Compound & Space group & Case & Theory & Result & observed \\
\hline
hexagonal rubidium nickel chloride & P6$_{3}$/mmc & -2.25% biaxial strain in the (0001) plane, other dimensions held & B3LYP & largest spin moment on one atom 1.631 μB & unstrained RbNiCl3 (P63/mmc): ordered moment = 1.2 μB (for Ni, neutron diffraction) \\
ZrPbS4 & P3m1 & - & PBE0@PBE & calculated band gap 1.51 eV & - \\
tetragonal MoNi & P4/mmm & +1.6% biaxial strain in the (001) plane, other dimensions held & DFT (PBEsol) & lowest optical phonon at the zone centre (negative if imaginary) 173.1 cm⁻¹ & - \\
spinel magnesium indium sulfide & - & - & PET-MAD-S 1.6 (machine-learned potential) & volume 22.5 Å³ per atom & volume = 21.80 Å³/atom (diffraction) \\
W3MoO12 & P4/mmm & +2.25% shear strain between [100] and [001] & PET-MAD-S 1.6 (machine-learned potential) & energy relative to the unstrained cell 1.368 meV/atom; shear stress 1.430 GPa & - \\
Zn3InAlO6 & R3m & -3% biaxial strain in the (0001) plane & DFT (PBEsol) & mean electron mass 0.25 electron masses & - \\
hexagonal TaReS$_{4}$ & P$\bar{6}$m2 & - & DFT (PBE) & density of states within about 0.2 eV of the Fermi level 0.725 states/eV per atom & - \\
monoclinic bismuth arsenate & P2$_{1}$/c & - & DFT (PBEsol) & volume 13.5 Å³ per atom & volume = 13.35 Å³/atom (diffraction) \\
rhombohedral MoAg & R$\bar{3}$m & - & EAM (force field) & bulk modulus 130 GPa & - \\
orthorhombic In$_{2}$SeS & Pmn2$_{1}$ & -1.6% biaxial strain in the (001) plane & HSE06@PBE & calculated band gap 1.66 eV & - \\
trigonal NbMoS$_{3}$Se & P3m1 & +0.5% uniaxial strain along [1-100] & PBE+D3(BJ) & volume 18.6 Å³ per atom & - \\
cubic SnNF & F$\bar{4}$3m & - & HSE06 hybrid DFT & calculated smallest direct gap 1.295 eV & - \\